{"formula": "monoclinic zinc tin oxide Zn2Sn3O8", "sg": "C2/m", "xc": "r2SCAN", "ΔHf [eV per atom]": -1.71}
{"formula": "orthorhombic zirconium tungsten silicide ZrWSi", "sg": "Pnma", "xc": "r2SCAN, from the Fermi surface", "average unscreened plasma frequency [eV]": 3.16}
{"formula": "orthorhombic rubidium copper fluoride Rb2CuF5", "sg": "Pnma", "xc": "r2SCAN", "ΔHf [eV per atom]": -2.46}
{"formula": "hexagonal dysprosium silver silicide DyAgSi", "sg": "P-62m", "xc": "r2SCAN", "ΔHf [eV per atom]": -0.65}
{"formula": "TiGeO4", "sg": "Cmmm", "xc": "r2SCAN+rVV10", "ΔHf [eV per atom]": -2.63}
{"formula": "tetragonal ordered Ge0.25Si0.75", "sg": "P-4m2", "xc": "r2SCAN+rVV10", "shear modulus G [GPa]": 66, "Young modulus [GPa]": 160}
{"formula": "orthorhombic magnesium zinc sulfide Mg2ZnS3", "sg": "Cmc21", "case": "ion: Mn2+, site: Zn", "xc": "a hybrid's calculation of manganese's light (HSE06 ΔSCF on r2SCAN+U's structure, scaled to measurement)", "Mn²⁺ emission energy [eV]": 2.167}
{"formula": "orthorhombic yttrium carbide Y4C5", "sg": "Pbam", "xc": "r2SCAN+rVV10", "ΔHf [eV per atom]": -0.49}
{"formula": "(10-10) hexagonal intermetallic La5MgIn3 surface", "sg": "P63/mcm", "xc": "r2SCAN", "r2SCAN molecular adsorption energy of H2O [eV]": -0.85}
{"formula": "monoclinic MgMnO(PO4)", "sg": "Cc", "xc": "r2SCAN+U", "ΔHf [eV per atom]": -2.56}
{"formula": "rhombohedral magnesium vanadium oxide MgVO3", "sg": "R-3", "xc": "HSE06", "magnetization M [μB/atom]": 0.00}
{"formula": "monoclinic scandium indium titanium selenide Sc7In8TiSe16", "sg": "C2/m", "xc": "HSEsol", "maximum on-site magnetic moment [Bohr magnetons]": 0.84, "spontaneous magnetization [T]": 0.01}